Compound	Space group	System	Theory	Remark	Result	experimental value
CsPbBr3	P4/mbm	-3% uniaxial strain along [001]	DFT (LDA)	-	hole conductivity effective mass (directional harmonic mean) 0.198 mₑ	unstrained CsPbBr3 (Pnma): hole mass 0.26 m_e (angle-resolved photoelectron spectroscopy)
orthorhombic NiPd₂	Pnma, No. 62	FM	DFT (PBEsol)	doubtful	net magnetic moment μ 0.5 Bohr magnetons per atom	-
cubic VSrO₃	-	applied [110]–[001] shear of +2.25%	revTPSS	doubtful: the k-mesh, or the interpolation on it, may be too coarse	net magnetic moment μ 0.1 Bohr magnetons per atom	-
hexagonal CoIrNb	P6₃/mmc, No. 194	-	DFT (r2SCAN)	-	average volume per atom 14 A^3/atom	-
cubic SrCsH₃	Pm-3m, No. 221	uniaxial [001] strain of +2%, laterally clamped	DFT (PBEsol)	-	average nearest-neighbor distance ⟨dNN⟩ 2.610 Å; shortest Cs–neighbor distance in the first coordination shell 3.396 Å; longest Cs bond length in the first coordination shell 3.430 Å	-
orthorhombic Cu₂Rb₂STe	Amm2, No. 38	-1.5% [010] uniaxial strain	hybrid DFT (HSE06)	-	average volume per atom 35 A^3/atom	-
cubic GaFeMnV	F-43m, No. 216	+1.2% [111] uniaxial strain	DFT (PBEsol)	-	a 5.698 Å; ρ_calc 8.313 g/cm³; average nearest-neighbor distance ⟨dNN⟩ 2.458 Å; shortest Mn–neighbor distance in the first coordination shell 2.457 Å; longest Mn bond length in the first coordination shell 2.497 Å; mean ε_trans -0.294 %	-
monoclinic GeSi₅	P2/c, No. 13	under biaxial strain of +3% in the (001) plane	BEEF-vdW	doubtful: the gap is so narrow that the bands may be inverted	effective mass of electrons 0.31 mₑ	-
hexagonal Hf₄Si₂AsS	P-6m2, No. 187	-	revTPSS	doubtful	optical constant n at 589 nm 3.024; k (589 nm) 2.951	-
Pd4Si	P4/nmm	+3.6% shear strain between [100] and [001]	DFT (r2SCAN)	-	DOS near EF (about ±0.2 eV) 0.365 states/eV per atom; total energy per atom referenced to zero strain 3.174 meV/atom; shear stress σs 1.830 GPa	-
CuRh2O4	Fd-3m	-	hybrid DFT (HSE06)	-	calculated bandgap energy 0.0 eV	-
tetragonal FeCo₂Si	P4₂/mmc, No. 131	-	SevenNet-l3i5 (machine-learned potential)	-	heat of formation -0.3 eV/atom	FeCo2Si (Fm-3m): formation enthalpy -154 kJ/mol (powder, 298 K, high-temperature direct synthesis calorimetry)
Ti3Co2Cu	P-3m1	-	MACE-MPA-0 (machine-learned potential)	-	isotropic shear modulus μ (Hill approximation) 34.24 GPa; modulus of elasticity (Hill average) 95.44 GPa; second-order elastic constant C11 208.7 GPa; second-order elastic constant C12 135.6 GPa; second-order elastic constant C13 108.9 GPa; second-order elastic constant C33 223.9 GPa	-
NCl	Fm-3m	-	r²SCAN+rVV10	-	heat of formation 2.4 eV/atom	-
Fe2Rh3Pt2Ni	Pmm2	-	DFT (r2SCAN)	-	spin polarization near EF -20.45 %; maximum atom-resolved spin moment 3.233 μ_B	-
beta-indium monoselenide	-	+2% [0001] uniaxial strain	PET-MAD-S 1.6+D3(BJ) (machine-learned potential)	-	lowest zone-center optical phonon frequency (negative if imaginary) 15.50 cm⁻¹	-
antiperovskite Yb3AlC	Pm-3m	-	SevenNet-0 (machine-learned potential)	-	average volume per atom 26 A^3/atom	-
rhombohedral CuScO₃	R-3c, No. 167	-	M06-SX	-	calculated bandgap energy 0.0 eV	-
monoclinic Sn₂In₅	C2/m, No. 12	+1% [100] uniaxial strain	DFT (PBEsol)	-	average volume per atom 26 A^3/atom	-
hexagonal GaV₂B	P6₃/mmc, No. 194	-	DFT (r2SCAN)	-	bulk modulus K 169 GPa	-
hexagonal CuLa	P6₃/mmc, No. 194	-	optPBE-vdW	-	calculated bandgap energy 0.0 eV	-
rhombohedral Bi₇Ga₅In₂	R3m, No. 160	-	MACE-MPA-0 (machine-learned potential)	without LO-TO splitting	ω_max(Γ) 165 cm⁻¹	-
monoclinic Mg₃P₂ (magnesium phosphide)	C2/m, No. 12	-	DD-PBE0	-	calculated bandgap energy 2.0 eV	Mg3P2 (Ia-3): band gap 1.6 eV (approximate value)
rhombohedral RhLa₂CaO₆	R-3, No. 148	under biaxial strain of -0.75% in the (0001) plane	DFT (PBEsol)	-	net magnetic moment μ 0.1 Bohr magnetons per atom	-